At the rev-vdW-DF2 level, Fe replacing Sn in trigonal HfS2Se2Sn (P3m1) (substituted fraction x = 1/4) shows a highest spin moment of any atom of 1.640 μ_B.
At the PBE0 level, tetragonal Ac4BrCl3O4 (I4mm) shows a theoretical Eg of 6.5 eV.
According to DFT (PBEsol), diamond (C) has a polycrystalline longitudinal elastic wave velocity vl of 18.05 km/s, a polycrystalline transverse sound velocity of 12.19 km/s and a θD from the mean sound velocity of 2231 K. When C (Fd-3m) is measured, the longitudinal speed of sound is 17.5 km/s (diamond), the transverse speed of sound is 12300 m/s (diamond) and the Debye temperature is 1840 K (diamond, calorimetric, specific heat).
According to DFT-LDA, a sheet of TaWS4 (Cm) (1 layer) has an enthalpy of formation of -1.2 eV atom⁻¹.
At the DFT-LDA level, a freestanding sheet of monoclinic Mo2SSe3 (C2/m) (number of layers: 1) shows a theoretical Eg of 1.6 eV.
According to r2SCAN meta-GGA, the (110) facet of cubic H6LiNaSi (F-43m) (film thickness 7.5 Å) has a valence band maximum below the vacuum level of 4.8 eV.
At the r2SCAN meta-GGA level, a neutral vacant Sc site (site 1 of 2) in rhombohedral AlGaO6Sc2 (R3) (40-atom supercell) shows an average outward displacement of the defect's nearest neighbors of 0.140 Å and a max. displacement of host atoms of 0.267 Å.
According to DFT-LDA, the (001) facet of rock-salt ClRb (film thickness 9.8 Å) has an EA of 1.7 eV. Experimentally, ClRb (Fm-3m) has an electron affinity of 0.5 eV (film, photoelectric yield with synchrotron radiation).